First-principles data

Formula	Symmetry	System	Theory	Bulk modulus B0 [GPa]	experiment
NiMn₂F₆	P3̄1m	-	r2SCAN+U	100	-
TiCrGe	P6̄2m	without spin polarization	PBE	166	-
perovskite KVF₃	Pm3̄m	-	PBE	68	-
RbPbVO4	P-1	no spin	r2SCAN	17	-
ScF₃	Fd3̄m	-	r2SCAN	50	ScF3 (Pm-3m): bulk modulus = 60 GPa (powder, high-pressure diffraction in silicone oil)
MoNiP8	P-31c	-	PBE	139	-
LuMgAg	P6̄2m	-	r2SCAN	67	-
RbCuMoS₄	I4̄	-	r2SCAN+rVV10	24	-
DyNi₄P₂	P4₂/mnm	-	PBE	171	-
Sb₂C₆AsF₉	P1	-	r2SCAN+rVV10	54	-
Cu₄NiTiSe₄	C2	-	r2SCAN+rVV10	81	-
TlBO₂	P2₁	-	r2SCAN+rVV10	22	-
GdAu₃	Pm3̄m	-	r2SCAN	104	-
Tm₂TeO₆	R3̄	without spin polarization	r2SCAN+rVV10	21	-
RbLiHfTe₃	P2₁/m	-	r2SCAN+rVV10	25	-
Dy₃Re₂B₁₀	P2/m	-	PBE	213	-
SmNi₂Sn₂	P2₁/m	-	PBE	97	-
Nd₄C₆H₃	I4̄3d	-	r2SCAN+rVV10	112	-
AlB2-type YB₂	P6/mmm	-	r2SCAN	167	-
Zr₄MoSi₃	I4/mcm	-	r2SCAN	154	-
KBS₃	P2₁/c	-	r2SCAN	20	-
CaTiMoO₅	Pmn2₁	-	r2SCAN	74	-
NaCl-type ZrS	-	-	r2SCAN	141	-
PaAl₃	I4/mmm	-	r2SCAN	93	-